Computed values

r2SCAN meta-GGA gives LaV2Al20 [Fd-3m] a binding energy per atom relative to free atoms of 3.93 eV/atom.

Experiment gives UAl3 (Pm-3m) a volume of 19.23 Å³/atom (diffraction). PET-OMATPES (a learned potential that was trained on r2SCAN), at its own relaxed structure and not DFT's predicts that L12 UAl3 has a V/N of 20 Å^3/atom.

vdW-DF-cx gives A15 V3Ga [Pm-3n] a V/N of 13 Å^3/atom.

Experiment gives TiO2 (P42/mnm) a volume of 10.39 Å³/atom (300 K, diffraction). HSE06 hybrid DFT predicts that rutile TiO2 has a V/N of 10 Å^3/atom.

Experimentally, CrTe2 (P-3m1) has a saturation moment per atom of 0.7 μB (magnetisation). vdW-DF3-opt2 gives 1T-CrTe2 [P-3m1] a magnetic moment per atom of 0.8 μB per atom.

Experiment gives ZrO2 (P21/c) a bulk modulus of 187 GPa (single crystal, average of single-crystal elastic constants from Brillouin scattering). DFT-LDA gives monoclinic ZrO2 a bulk modulus B of 184 GPa.

Measurements on Mg2SiO4 (Pnma) find a band gap of 8.7 eV (forsterite, 300 K, normal-incidence specular reflectance). evGW0 predicts that forsterite (Mg2SiO4) [Pnma] (on the r2SCAN structure) has a computed E_gap of 8.7 eV.

PBE+D3 predicts that DyFeO3 orthoferrite (remark: 4f moments left out) has a spin moment at the Fe site of 3.51 μB.

PBE+D3 gives K3YF6 [P21/c] a highest zone-center phonon frequency with LO-TO splitting of 455 cm⁻¹.

PBE+U gives K2FeGe3Se8 [P21] a lattice parameter a of 7.577 angstrom, a lattice constant b of 12.999 angstrom, a cell length c of 17.921 angstrom and a unit-cell angle β of 96.90 °.

Experimentally, Zr2Ga (I4/mcm) has a = 6.712, c = 5.443 Å (CuAl2 type). PBE+D3 predicts that Zr2Ga [I4/mcm] has a lattice parameter a of 6.625 angstrom and a cell length c of 5.395 angstrom.

Experimentally, YAlO3 (Pnma) has a bulk modulus of 192 GPa. r2SCAN+rVV10 predicts that YAlO3 [Pnma] has a bulk modulus B of 213 GPa.

HSE06+D3 gives Sr2Bi2O5 [Pnma] a V/N of 18 Å^3/atom.

Measurements on CaZrO3 (Pm-3m) find a volume of 12.99 Å³/atom (diffraction). vdW-DF3-opt2 gives cubic CaZrO3 a V/N of 14 Å^3/atom.

As measured, CrSi2 (P6222) has a formation enthalpy of -100.5 kJ/mol (hexagonal, 298 K). PET-OMat (a learned potential that was trained on PBE), at its own relaxed structure and not DFT's predicts that C40 CrSi2 [P6222] has an E_form of -0.3 eV/atom.

PBE+D3 gives corundum-type Ti2O3 [R-3c] an elastic constant C33 of 317 GPa, an elastic constant C44 of 95.1 GPa and an elastic constant C66 of 86.9 GPa.

revPBE+D3 gives matlockite-type PbBrF an E_form of -1.7 eV/atom.

r2SCAN+rVV10 predicts that Ba3Cr2O8 [R-3m] has an E_form of -2.8 eV/atom.

Experiment gives CaV2O6 (C2/m) a = 10.049, b = 3.671, c = 7.033 Å (powder XRD, on the paper's own axes). optB88-vdW gives CaV2O6 [C2/m] a lattice parameter a of 9.898 angstrom, a lattice constant b of 3.648 angstrom, a cell length c of 7.155 angstrom and a unit-cell angle β of 104.82 °.

Experiment gives Fe3P (I-4) an ordered moment of 1.25 μB (Fe3P type, for Fe, Fe(III) site, neutron diffraction). HSE06+D3 predicts that Fe3P [I-4] has a spin moment at the Fe site of 3.02 μB.

Measurements on BiSCl (Pnma) find a band gap of 1.89 eV (experimental value quoted from Springer Materials). PBE0 predicts that demicheleite-(Cl) (BiSCl) [Pnma] (remark: it relaxed far from the starting structure) has a computed direct gap Eg^dir of 3.40 eV.

In the lab, CoSb2O6 (P42/mnm) shows a volume of 11.14 Å³/atom (diffraction). revPBE gives trirutile CoSb2O6 a V/N of 12 Å^3/atom.

In experiments on CrB (Cmcm), a = 2.967, b = 7.853, c = 2.927 Å (polycrystal, X-ray diffraction, on the paper's own axes). r2SCAN+D3 predicts that orthorhombic CrB has a lattice parameter a of 2.892 angstrom, a lattice constant b of 7.783 angstrom and a cell length c of 2.900 angstrom.

Measurements on Zr3N4 (I-43d) find a band gap of 1.6 eV (cubic (c-Zr3N4)). QSGW with the vertex predicts that c-Zr3N4 [I-43d] (structure relaxed at the r²SCAN level) has a computed direct gap Eg^dir of 1.85 eV.

In the lab, CuAlS2 (I-42d) shows a band gap of 3.49 eV (300 K, optical). DD-r2SCANH with spin-orbit coupling predicts that chalcopyrite CuAlS2 (structure relaxed at the r²SCAN level) has a computed direct gap Eg^dir of 3.47 eV.

HSE06+D3 predicts that K2Cd(CN)4 [Fd-3m] has an E_form of 0.0 eV/atom.

In the lab, CaMgSiO4 (Pnma) shows a volume of 12.24 Å³/atom (diffraction). PBE0 predicts that monticellite (CaMgSiO4) [Pnma] has a V/N of 12 Å^3/atom.

When CaPtO3 (Cmcm) is measured, the volume is 11.40 Å³/atom (diffraction). PBE+D3 predicts that post-perovskite CaPtO3 has a V/N of 11 Å^3/atom.

r2SCANh predicts that 3R-ZrCl2 has a computed direct gap Eg^dir of 2.09 eV.

When NdAlO3 (R-3c) is measured, the formation enthalpy is -1794.1 kJ/mol (perovskite, 298 K). RPBE gives rhombohedral NdAlO3 an E_form of -3.0 eV/atom.

In the lab, KBH4 (P42/nmc) shows a = 4.7, c = 6.598 Å (10 K, X-ray powder diffraction). AM05 gives KBH4 [P4_2/nmc] a lattice parameter a of 4.733 angstrom and a cell length c of 6.654 angstrom.

As measured, ZrAl2 (P63/mmc) has a = 5.271, c = 8.758 Å (C14). r2SCANh predicts that hexagonal Laves phase ZrAl2 has a lattice parameter a of 5.278 angstrom and a cell length c of 8.717 angstrom.